- Sn2AsTe (R3m, rhombohedral), point defect P_As, 1 out of 7: DFT-r2SCAN lattice constant a 4.115 Å, lattice constant c 23.60 Å, mean distance from the doped site to its 6 nearest neighbours 2.852 Å, change in volume per atom -0.739 %
- orthorhombic perovskite BiInO3 (Pna21, orthorhombic): DFT-r2SCAN lattice constant a 5.978 Å, lattice constant b 5.638 Å, lattice constant c 8.416 Å, density 8.707 g/cm³, mean distance to the nearest neighbour 2.163 Å, mean distance from In to its 6 nearest neighbours 2.194 Å; vs observed: a = 5.955, b = 5.602, c = 8.386 Å (diffraction, on the paper's own axes)
- YMn6Sn6 (P6/mmm, hexagonal), point defect Ti_Mn, 1 out of 18: DFT-r2SCAN (remark: doubtful) lattice constant a 5.677 Å, lattice constant c 9.191 Å, mean distance from the doped site to its 10 nearest neighbours 2.858 Å, change in volume per atom 0.158 %
- VTaO4 (I41md, tetragonal): DFT-r2SCAN lattice constant a 6.613 Å, lattice constant c 6.057 Å
- rocksalt SnSe, point defect Mo_Sn, 1 out of 16: DFT-r2SCAN lattice constant a 5.990 Å, mean distance from the doped site to its 6 nearest neighbours 2.760 Å, change in volume per atom -1.580 %
- Co2PtTe4 (I41/amd, tetragonal): DFT-r2SCAN lattice constant a 7.602 Å, lattice constant c 10.73 Å
- Fe3Rh4Cu (P4/mmm, tetragonal), point defect Mn_Cu, 1 out of 4: DFT-PBEsol lattice constant a 4.192 Å, lattice constant c 5.901 Å, mean distance from the doped site to its 8 nearest neighbours 2.553 Å, change in volume per atom 0.547 %
- HfTe3 (P21/m, monoclinic), vanadium at the hafnium position, 1 out of 8: r²SCAN+rVV10 lattice constant a 5.886 Å, lattice constant b 3.877 Å, lattice constant c 10.19 Å, mean distance from the doped site to its 8 nearest neighbours 2.915 Å, change in volume per atom -0.704 %
- CrRh (P4/mmm, tetragonal): DFT-r2SCAN lattice constant a 2.626 Å, lattice constant c 3.655 Å, density 10.20 g/cm³, mean distance to the nearest neighbour 2.605 Å, shortest distance between two atoms 2.605 Å
- L12 Pt3In (Pm-3m), Cu substituting for Pt, 1 in 24: DFT-r2SCAN lattice constant a 4.008 Å, mean distance from the doped site to its 12 nearest neighbours 2.803 Å, change in volume per atom -0.489 %
- Mn3GaN (Pm-3m, cubic), point defect Fe_Ga, 1 out of 7: DFT-PBEsol lattice constant a 3.725 Å, mean distance from the doped site to its 12 nearest neighbours 2.644 Å, change in volume per atom 0.176 %
- Hg2InAlCl4 (Cm), Tl substituting for In, 1 in 4: DFT-r2SCAN lattice constant a 6.173 Å, lattice constant b 13.18 Å, lattice constant c 6.351 Å, mean distance from the doped site to its 8 nearest neighbours 3.292 Å, change in volume per atom 0.723 %